Computed values

GW (G₀W₀@HSE06) run on Al₅AsBi₂Sb₂ (R3m) finished: calculated E_g = 0.80 eV
PET-OMat-S+D3(BJ) (machine-learned potential) run on Br₂Cl₄Rb₂Zr (I4/m) finished: VRH shear modulus G = 5.71 GPa, VRH Young's modulus = 14.99 GPa, C11 = 22.94 GPa, C12 = 6.29 GPa, C13 = 10.14 GPa, C33 = 20.61 GPa
GGA-PBEsol run on Al₂Au₂S₃Se (Cm) (remark: without LO-TO splitting) finished: highest Γ-point phonon frequency = 418 cm^-1
AM05 run on D022 niobium trialuminide finished: calculated E_g = 0.00 eV; vs lab value: NbAl3 (tI8 (Al3Ti type), I4/mmm): band gap 0 eV (a metal, no gap)
r²SCAN0 run on wurtzite zinc telluride, +2.4% biaxial strain in the (0001) plane, other dimensions held finished: calculated E_g = 3.01 eV; vs lab value: ZnTe (P63mc): band gap 2.3 eV (nanostructure, micro-photoluminescence of single nanowires at room temperature)
HSE12s run on H₄Rb₄SSe₂Te (Cm) finished: calculated direct band gap = 3.605 eV, direction-averaged hole mass m_h (harmonic mean) = 1.081 m₀, VRH shear modulus G = 4.49 GPa, VRH Young's modulus = 11.77 GPa, ν_H = 0.311, polycrystalline P-wave velocity = 2.343 km/s
PET-MAD-S 1.6 (machine-learned potential) run on ScCu3AuSn (R3m) finished: VRH shear modulus G = 35.51 GPa, VRH Young's modulus = 96.24 GPa, highest Γ-point phonon frequency of the simulation cell = 280.8 cm^-1, ν_H = 0.355, polycrystalline P-wave velocity = 4.058 km/s, v_t (polycrystal) = 1.923 km/s
GGA-PBEsol run on Zr3VC2N2 (P-6m2) (remark: without LO-TO splitting) finished: highest Γ-point phonon frequency = 650 cm^-1
PET-OMAD-S+D3(BJ) (machine-learned potential) run on BiSSbTe₂ (Cm), -2% uniaxial strain along [010] (remark: without LO-TO splitting) finished: highest Γ-point phonon frequency = 226 cm^-1
RS-DDH run on SSe₅Sn₃ (R3), +1.2% shear strain between [1-100] and [11-20] finished: calculated direct band gap = 1.539 eV; vs lab value: unstrained SSe5Sn3 (alloy, P-3m1): optical gap 1.41 eV (300 K, piezoreflectance)
HSE run on MoO₁₂W₃ (Pm) finished: unit cell dimension a = 3.923 Å, b-axis length = 7.390 Å, c = 7.680 Å, volumetric mass density = 6.261 g/cc, mean nearest-neighbour distance = 1.776 Å, conventional unit cell angle β = 90.00 deg
HSE12 run on LiNaNb₂S₄ (P3̄m1) finished: calculated direct band gap = 2.046 eV
LDA run on B2 CaPd (remark: doubtful) finished: average Fermi velocity = 4.269 10⁵ m/s
GGA-PBEsol run on MnCoPtNi (P-1) finished: magnetic moment = 1.10 μ_B/atom
PET-OMat-S (machine-learned potential) run on C₃HfNb₂Ta₃ (P3m1) finished: compression modulus = 209 GPa
SevenNet-l3i5 (machine-learned potential) run on BeZn3Se4 (Pm) finished: V/N = 22.1 A^3/atom
AK13 run on Al2SiSe (I-42d) finished: orientationally averaged electronic relative permittivity ε_r,∞ = 7.511, isotropically averaged refractive index n(λ → ∞) = 2.741
HSE run on LiNi₇ (Fm3̄m) finished: ΔE_f = -0.07 eV atom⁻¹
GGA-PBEsol run on LuOF (lutetium oxyfluoride) (Pnma), on the lattice of ScOF finished: calculated direct band gap = 5.388 eV
HSE run on Cu₃Ni (R3̄m) finished: density of states within about 0.2 eV of the Fermi energy = 0.317 states/eV per atom, average Fermi velocity = 8.828 10⁵ m/s
GGA-PBEsol run on TiGeP2O (Cc) (remark: doubtful: this method may have relaxed the cell to another structure than the given one) finished: VRH shear modulus G = 15.76 GPa, VRH Young's modulus = 36.20 GPa
GGA-PBEsol run on AgCaCoGe₂ (F222) finished: magnetic moment = 0.21 μ_B/atom
LDA run on CaN₂Ti (I4̄2d), on the lattice of CaSnN2 finished: calculated direct band gap = 2.509 eV
optPBE-vdW run on BGa₂NP₂ (Cm) finished: ΔE_f = -0.33 eV atom⁻¹
AM05 run on BiPO₄ (bismuth phosphate) (Cmcm), at 8 GPa finished: orientationally averaged electronic relative permittivity ε_r,∞ = 4.311, isotropically averaged refractive index n(λ → ∞) = 2.076
GGA-PBEsol run on CdO₆Zn₅ (P31m), on the lattice of MgZn5O6 finished: calculated direct band gap = 0.446 eV
GW (G₀W₀@r²SCAN) run on Sc2InAl2N5 (R3m) finished: calculated E_g = 1.98 eV
optB88-vdW run on LiNi2P2 (I4/mmm), +4.5% biaxial strain in the (001) plane (remark: without LO-TO splitting) finished: highest Γ-point phonon frequency = 415 cm^-1
mTASK run on CsNaP₂Zn₂ (P3̄m1) finished: direction-averaged hole mass m_h (harmonic mean) = 0.256 m₀
PET-MAD-S 1.6+D3(BJ) (machine-learned potential) run on In3GaN2As2 (Cm), +1% biaxial strain in the (010) plane (remark: without LO-TO splitting) finished: highest Γ-point phonon frequency = 526 cm^-1
optB86b-vdW run on Fe3In (Pm-3m) finished: ΔE_f = 0.17 eV atom⁻¹
HSEsol run on PbBiO2Cl (Cmcm) finished: calculated E_g = 2.98 eV; vs lab value: optical gap 2.45 eV (at an unstated temperature, by diffuse reflectance, on a powder)